PBE predicts that Ti6AgAu (P4/mmm) (P4/mmm order with 33% unlike pairs) has a volume per atom of 17.0 Å³ per atom.

Experimentally, FeNi (P4/mmm) has a volume of 11.49 Å³/atom (diffraction). PBEsol predicts that tetrataenite (FeNi) has a volume per atom of 10.7 Å³ per atom.

CHGNet 0.3.0 (machine-learned potential) gives SnGeSi (Imm2) (remark: doubtful: it relaxed to a cell whose proportions differ from the given one's by over 8%) a volume per atom of 26.4 Å³ per atom.

PBE gives TaNi4As2 (P42/mnm) a maximum spin magnetic moment on a single atom of 0.000 μ_B.

MACE-MPA-0 (machine-learned potential) gives tetragonal SrPbHfTiO<sub>6</sub> (#82) (+2% isotropic strain within the (100) plane) a strain energy E<sub>s</sub> of 6.346 meV/atom and a direction-averaged in-plane stress σ<sub>ip</sub> (positive for tension) of 3.657 GPa.

PBE predicts that tetragonal LiV<sub>8</sub>Ag<sub>3</sub> (#123) has a volume per atom of 15.1 Å³ per atom.

LDA gives monoclinic SrZrC<sub>2</sub>I<sub>2</sub> (#8) a calculated energy gap of 0.00 eV.

AM05 gives monoclinic FeTaO<sub>2</sub>Se<sub>2</sub> (#10) (uniaxial strain ∥ [001]: -0.75%) a DOS within ~0.4 eV of E<sub>F</sub> of 0.522 states/eV per atom and a maximum spin magnetic moment on a single atom of 3.122 μ_B.